DFT results

We ran vdW-DF-cx on Ni2Al3 (P4/mmm) (lattice fixed to that of Fe3Ni2) and found that its electronic density of states near the Fermi level (within about 0.2 eV) is 0.344 states/eV per atom. We ran vdW-DF2 on Mg3S2Se (Cm) and found that its mean atomic volume is 25.5 A^3/atom. When NbTiGe2Si2 (C2) (+0.8% biaxial strain parallel to (100)) is calculated with r2SCAN, the electronic density of states near the Fermi level (within about 0.2 eV) is 0.284 states/eV per atom. When Ge3C (P3m1) is calculated with PBE (remark: without LO-TO splitting), the highest optical phonon frequency at Γ is 589 1/cm. We ran optB88-vdW on Zn2Ga2C3 (R3m) and found that its mean atomic volume is 12.8 A^3/atom. When MoWSTe3 (P3m1) (uniaxial strain ∥ [1-100]: +1%) is calculated with rVV10, the lowest ω_opt(Γ) (< 0 if imaginary) is 21.82 1/cm. We ran r2SCAN on Ru (Fm-3m) and found that its mean atomic volume is 13.6 A^3/atom. Measurements on Ru (P63/mmc) find a volume of 13.57 Å³/atom (diffraction). When KAs4O6I (P6/mmm) is calculated with r2SCAN, the calculated direct gap Eg,dir is 3.568 eV.